When Zn₂AsBr (I4̄2d) is calculated with r²SCAN, the hole mass (harmonic mean over directions) is 0.729 m_e.

We ran GGA-PBEsol on KNbO₃ (R3̄) and found that its volume is 15.0 Å³ per atom. In experiments on KNbO3 (P4mm), the volume is 12.98 Å³/atom (diffraction).